Simulation summary

[DFT (LDA)] FeCoPd6 (P4/mmm): total magnetic moment per atom = 0.87 μB/atom
[SCAN] Nb6GaBi (Pm-3): atomic volume = 18.4 Å3/atom
[DFT-r2SCAN] Hf4Al3 (P6/mmm), +1.5% (0001) biaxial strain: DOS near E_F (about ±0.2 eV) = 0.357 states/eV per atom, strain energy = 7.559 meV per atom, mean biaxial stress (tension positive) = 4.114 GPa
[rVV10] C4H12Si (Pnma), at p = 6 GPa: average electron effective mass = 0.62 m₀
[r2SCAN+D3(BJ)] C10H12Cl2CuN4O2 (P-1): atomic volume = 10.0 Å3/atom; vs measured: volume 10.40 Å³/atom (123 K, diffraction)
[DFT-HSE06] MoSi2-type Cr2Al, at p = 4 GPa: DOS near E_F (about ±0.2 eV) = 0.455 states/eV per atom, mean Fermi velocity ⟨v_F⟩ = 5.027 10⁵ m/s
[PET-OMat-S (machine-learned potential)] Hf2Ni4ZnGa (P-3m1) (remark: without LO-TO splitting): highest optical phonon frequency at Γ = 256 cm⁻¹
[r2SCAN+D3(BJ)] C16H10HgN4O2 (P-1): hole effective mass (harmonic mean over directions) = 1.742 m₀
[HSE06@PBE] Zn4TeSSe2 (Cm), -1.2% [010] uniaxial strain: calculated bandgap = 1.70 eV
[MS-B86bl] In2B3N3P2 (I-4m2) (remark: doubtful): n(589 nm) = 1.711, extinction coefficient at 589 nm = 3.136
[PET-OMat-S (machine-learned potential)] GaGe (F-43m) (remark: without LO-TO splitting): highest optical phonon frequency at Γ = 166 cm⁻¹
[DFT-HSE06] LiTaRuSi (F-43m): calculated bandgap = 1.12 eV
[DFT (LDA)] Pb2ZrSnO6 (Pm): calculated minimum direct energy gap = 2.542 eV
[DFT-PBEsol] Gd6Cu2ZnAg3 (I4mm): total magnetic moment per atom = 3.59 μB/atom
[DFT-r2SCAN] La4Zn3 (R-3): C33 = 70.41 GPa, C44 = 12.07 GPa, Poisson's ratio (Voigt–Reuss–Hill average) = 0.352, longitudinal wave velocity of the polycrystalline aggregate = 3.087 km/s, polycrystalline shear wave velocity = 1.474 km/s, elastic-constant Debye temperature T_D = 163.8 K
[DFT (LDA)] W5Mn3 (I4/mmm): total magnetic moment per atom = 0.08 μB/atom
[DFT (LDA)] Rb (I4/mmm): calculated bandgap = 0.00 eV; vs measured: Rb (phase not stated): band gap 0 eV (a metal, no gap)
[OFR2] Mg2Ru3O8 (C2/m): total magnetic moment per atom = 0.12 μB/atom
[DFT-r2SCAN] Hf4Sb2AsP (P-3m1): formation energy = -1.01 eV atom⁻¹
[DFT-PBEsol] CdPd2Zn (Fm-3m): DOS near E_F (about ±0.2 eV) = 0.409 states/eV per atom, mean Fermi velocity ⟨v_F⟩ = 7.806 10⁵ m/s, C11 = 138.3 GPa, C12 = 154.3 GPa, C44 = 62.48 GPa
[MACE-MPA-0 (machine-learned potential)] Ba2SrGaO (P4/mmm) (remark: without LO-TO splitting): highest optical phonon frequency at Γ = 208 cm⁻¹
[MACE-MPA-0 (machine-learned potential)] Ag12NiIn3 (P4/mmm), under uniaxial strain of +2.4% in the [001] direction, other dimensions fixed: strain energy = 2.756 meV per atom, uniaxial tensile stress (negative in compression) = 1.955 GPa
[DFT-r2SCAN] SrPd2SnP (I4mm), +1.2% biaxial strain in the (001) plane: DOS near E_F (about ±0.2 eV) = 0.401 states/eV per atom, strain energy = 1.804 meV per atom, mean biaxial stress (tension positive) = 1.268 GPa
[MACE-MPA-0 (machine-learned potential)] Pd3IrTe6 (Cm): minimum optical phonon frequency ω_min at the Γ point (imaginary modes negative) = 17.63 cm⁻¹